DFT results

trigonal As2 Ga1 In2 Sb1 (P$\bar{3}$m1)
functional: HISS+SOC
mean density of states in a window of roughly ±0.2 eV centred on E$_F$: 0.408 states/eV per atom

rhombohedral Ag2 Ga1 Sr1 (R$\bar{3}$m)
functional: BLYP
mean density of states in a window of roughly ±0.2 eV centred on E$_F$: 0.517 states/eV per atom
average Fermi velocity: 6.525 10⁵ m/s

tetragonal Au2 Ge1 Hg1 Te4 (I$\bar{4}$2m), ε_[100] = +0.5%, uniaxial
functional: PBEsol
volume per atom: 31.0 Å^3/atom

hexagonal cobalt monogermanide (P6/mmm)
functional: r2SCAN
mean density of states in a window of roughly ±0.2 eV centred on E$_F$: 0.371 states/eV per atom

BeMgSe2 (P-4m2)
functional: LDA
Θ$_D$ (elastic): 319.6 K

tetragonal P1 Rb1 Zn1 (P4/nmm)
functional: PBEsol
κ$_l$,avg (300 K): 3.629 W m⁻¹ K⁻¹
phonon thermal conductivity perpendicular to the c-axis at 300 K: 4.702 W m⁻¹ K⁻¹
lattice thermal conductivity κ$_L$ along c at 300 K: 1.481 W m⁻¹ K⁻¹
mean κ$_{lat}$ of the monoisotopic crystal at T = 300 K: 3.689 W m⁻¹ K⁻¹

LaAuGa2 (R-3m), -3% biaxial strain in the (0001) plane
functional: r2SCAN
minimum optical phonon frequency ω$_{min}$ at the Γ point (imaginary modes negative): 76.14 cm^-1

2H-vanadium diselenide
functional: SCAN
remark: doubtful: it includes the strain energy of another functional's geometry
enthalpy of formation: -0.80 eV/atom

normal spinel magnesium aluminate, -2.4% (111) biaxial strain
functional: MS-B86bl
calculated direct gap E$_g$,dir: 5.923 eV

tetragonal La1 Ru3 Ta2 (P4/mmm)
functional: PET-OMAD-S (machine-learned potential)
elastic stiffness coefficient c$_{44}$: 31.39 GPa
Poisson's ratio (Voigt–Reuss–Hill average): 0.342
longitudinal sound velocity v$_l$ (polycrystalline): 4.431 km/s
polycrystalline transverse sound velocity: 2.173 km/s
Θ$_D$ (elastic): 279.8 K

SbP (P-3m1)
functional: rVV10
mean density of states in a window of roughly ±0.4 eV centred on E$_F$: 0.186 states/eV per atom
max. Γ phonon freq. (computed cell): 330.2 cm^-1

CsRbBr2 (R-3m), at 3 GPa
functional: HSE06
calculated direct gap E$_g$,dir: 5.875 eV

monoclinic ordered W$_{0.5}$Mo$_{0.5}$Se$_2$ (Cm)
functional: rVV10
minimum optical phonon frequency ω$_{min}$ at the Γ point (imaginary modes negative): 96.08 cm^-1

zinc-blende MgSe (F-43m)
functional: HSE12
calculated band-gap energy: 3.95 eV
expt.: band gap = 4.05 eV (zinc blende, 300 K)

rhombohedral ordered Mg$_{0.5}$Zn$_{0.5}$O (R3m)
functional: HSE06@PBE
calculated direct gap E$_g$,dir: 3.456 eV
expt.: Mg0.5Zn0.5O (alloy, P63mc): band gap = 4.5 eV (film)

orthorhombic Cu2 In1 (Cmcm), +1.5% (001) biaxial strain
functional: LDA
mean density of states in a window of roughly ±0.2 eV centred on E$_F$: 0.264 states/eV per atom
E$_{strain}$: 2.482 meV/atom
mean in-plane stress (negative in compression): 1.930 GPa

orthorhombic Cu1 Nb3 (Cmmm)
functional: PBEsol
remark: without LO-TO splitting
top zone-centre optical mode: 232 cm^-1

cubic In1 Sc1 Y1 Zn1 (F$\bar{4}$3m)
functional: PBEsol
remark: doubtful
λ$_e$-ph: 0.237

Ga2SeTe2 (Cc), -0.5% biaxial strain in the (010) plane
functional: PBEsol
remark: doubtful
ε$_∞$ (isotropic average): 10.01
n$_∞$ (orientational average): 3.163

orthorhombic Ag1 Au1 In2 Te4 (Fmm2)
functional: PET-MAD-S 1.6+D3(BJ) (machine-learned potential)
enthalpy of formation: -0.28 eV/atom

tetragonal Al1 Ti1 Zr2 (P4/mmm)
functional: EAM (force field)
Voigt–Reuss–Hill shear modulus: 22.36 GPa
Hill Young's modulus E$_H$: 61.80 GPa
elastic stiffness coefficient c$_{11}$: 136.8 GPa
elastic stiffness coefficient c$_{12}$: 57.63 GPa
elastic stiffness coefficient c$_{13}$: 82.12 GPa
elastic stiffness coefficient c$_{33}$: 86.44 GPa

cubic Al1 Mg1 Rh1 Ti1 (F$\bar{4}$3m), at the lattice parameters of MgTiRhGa
functional: HSE06
calculated direct gap E$_g$,dir: 1.890 eV

Au2CuSbSe4 (I-42m), at 2 GPa
functional: r2SCAN
mean density of states in a window of roughly ±0.2 eV centred on E$_F$: 0.393 states/eV per atom

hexagonal B1 Se1 Ti1 Zr1 (P$\bar{6}$m2), at the lattice parameters of ZrTiCSe
functional: PBEsol
phonon contribution to the basal-plane electrical resistivity at 300 K: 24.97 μΩ·cm
c-axis electron-phonon resistivity at 300 K: 49.87 μΩ·cm
λ$_e$-ph: 0.424
mean free path of electrons at 300 K: 4.625 nm

tetragonal Pd1 Ta2 (P4/nmm), at a pressure of 2 GPa
functional: vdW-DF-cx
volume per atom: 16.5 Å^3/atom

Pb3ZnSTe2Se (Pm), -1.2% uniaxial strain along [001]
functional: HSE06
calculated direct gap E$_g$,dir: 1.238 eV
E$_{strain}$: 0.375 meV/atom
uniaxial stress (+ tensile, − compressive): -0.326 GPa

rhombohedral Al3 Cr1 Ga1 (R$\bar{3}$m)
functional: HSE06
volume per atom: 17.7 Å^3/atom

orthorhombic ordered Ga$_{0.4}$Al$_{0.6}$N (Imm2)
functional: PBEsol
hole effective mass (harmonic mean over directions): 0.887 mₑ
Voigt–Reuss–Hill shear modulus: 112.8 GPa
Hill Young's modulus E$_H$: 284.2 GPa
Poisson's ratio (Voigt–Reuss–Hill average): 0.259
H$_V$ (empirical estimate): 17.04 GPa

CsPSSe2 (Immm)
functional: PBEsol
bulk modulus: 8 GPa

tetragonal cadmium silicon arsenide (P$\bar{4}$m2)
functional: LDA
remark: doubtful: it includes the strain energy of another functional's geometry
enthalpy of formation: 0.00 eV/atom
expt.: CdSiAs2 (I-42d): formation enthalpy = -74.5 kJ/mol

CoPdSn4 (P4/mmm)
functional: PBEsol
minimum optical phonon frequency ω$_{min}$ at the Γ point (imaginary modes negative): 74.47 cm^-1

La2YHf (Pmmm)
functional: MS0
mean density of states in a window of roughly ±0.2 eV centred on E$_F$: 1.156 states/eV per atom
average Fermi velocity: 3.269 10⁵ m/s